DFT results

Within r²SCAN, Ga4Ru7Fe4Re (No. 215) is found to have a net spin moment of 0.00 Bohr magnetons per atom.
Within r²SCAN, BeB3O5F (No. 7) is found to have a volume of 8.7 Å3/atom.
KNaF2 (P4/nmm) was studied in r2SCAN0, where its volume equals 16.6 Å3/atom.
Within GGA-PBE, CrY2Te4 (No. 227) is found to have a net spin moment of 0.57 Bohr magnetons per atom.
Experiment gives WV2O6 (P42/mnm) a density of 6.64 g/cm³ (trirutile, powder, X-ray density). Within r2SCAN+rVV10, trirutile WV2O6 is found to have a volumetric mass density of 6.75 g/cm³, an energy above the convex hull of competing phases of -25 meV/atom and an energy of cohesion of 6.52 eV atom⁻¹.
Ca2PI (No. 166) was studied in r²SCAN, where its net spin moment equals 0.00 Bohr magnetons per atom.
BiBaO2I (No. 63) was studied in r2SCANh, where its enthalpy of formation equals -2.02 eV atom⁻¹.
Within r²SCAN, Zr2CaLiF11 (No. 12) is found to have a volume of 14.3 Å3/atom.
Within r2SCAN+rVV10, SnCdCa (No. 189) is found to have a volumetric mass density of 5.77 g/cm³, an energy above the convex hull of competing phases of 14 meV/atom, an energy of cohesion of 2.94 eV atom⁻¹ and a D(EF) of 0.102 per eV per atom.
Within GGA-PBE, SrMnCr2S6 (C2/m) is found to have an enthalpy of formation of -0.99 eV atom⁻¹.
CrAl3O6 (No. 2) was studied in r2SCAN+U, where its G equals 151 GPa and its Young's modulus equals 378 GPa.
Within r²SCAN, antiperovskite GaCr3N (spin-restricted) is found to have a volume of 10.9 Å3/atom.
CsAgO2 (Cmcm) was studied in r2SCAN+rVV10, where its G equals 12 GPa and its Young's modulus equals 32 GPa.
Within r²SCAN, IrSrSi (No. 129) is found to have a volumetric mass density of 6.91 g/cm³, an energy above the convex hull of competing phases of -25 meV/atom, an energy of cohesion of 5.35 eV atom⁻¹ and a D(EF) of 0.45 per eV per atom.
Within r²SCAN, HfB2O5 (P4/nbm) is found to have a volume of 10.0 Å3/atom.
Na4AsI (I41/amd) was studied in r2SCAN+rVV10, where its theoretical energy band gap equals 1.09 eV.
Experimentally, VTeO4 (P21/c) has a volume of 13.41 Å³/atom (diffraction). Within r2SCANh, β-VTeO4 is found to have a volume of 13.5 Å3/atom.
Within r2SCAN+rVV10, V2HPO4 (No. 141) is found to have a net spin moment of 0.00 Bohr magnetons per atom.
Within r2SCAN+rVV10, FeCa4O5 (No. 166) is found to have a volume of 12.7 Å3/atom.
Within r²SCAN, Pd3FeCsAs2 (No. 139) is found to have a volumetric mass density of 7.13 g/cm³, an energy above the convex hull of competing phases of 82 meV/atom, an energy of cohesion of 3.70 eV atom⁻¹ and a D(EF) of 0.54 per eV per atom.
Within r2SCAN+rVV10, VPtAl (F-43m) is found to have an enthalpy of formation of -0.60 eV atom⁻¹.
Bi2ZnEu (No. 139) was studied in r2SCAN+rVV10, where its volumetric mass density equals 9.61 g/cm³, its energy above the convex hull of competing phases equals 33 meV/atom, its energy of cohesion equals 2.85 eV atom⁻¹ and its D(EF) equals 0.35 per eV per atom.
Within r2SCAN+rVV10, Bi3Mg4Cs (No. 123) is found to have a compression modulus of 24 GPa.
Bi2Si2O7 (No. 147) was studied in GGA-PBE, where its volume equals 21.2 Å3/atom.
Within r²SCAN, AuSrF (No. 129) is found to have a volume of 20.8 Å3/atom.
AgMn3C (No. 221) was studied in r²SCAN, where its largest atom-resolved magnetic moment equals 3.43 μB, its saturation magnetisation μ_0M_s equals 0.00 T, its abs(P(EF)) equals 0.0 % and its ferromagnetic stabilization energy relative to the lowest competing magnetic order equals -32 meV per magnetic atom.
Within HSE, cubic perovskite CsHgF3 (Pm-3m) is found to have a theoretical minimum direct band gap of 4.85 eV.
Within r2SCAN+U+rVV10, Cs2CrF4 (P21/c) is found to have an enthalpy of formation of -2.87 eV atom⁻¹.
Si3O7H2 (No. 15) was studied in DD-r2SCANH, where its theoretical energy band gap equals 10.56 eV.
Ni3Ca2Sr2C5 (No. 12) was studied in r²SCAN, where its enthalpy of formation equals -0.24 eV atom⁻¹.
Co5La2C3 (No. 127) was studied in r²SCAN, where its largest atom-resolved magnetic moment equals 1.48 μB, its saturation magnetisation μ_0M_s equals 0.40 T, its abs(P(EF)) equals 39 % and its ferromagnetic stabilization energy relative to the lowest competing magnetic order equals 27 meV per magnetic atom.
Experimentally, BiSCl (SbSI type, Pnma) has a band gap of 1.89 eV. BiSCl (No. 11) was studied in HSE, where its theoretical minimum direct band gap equals 2.57 eV.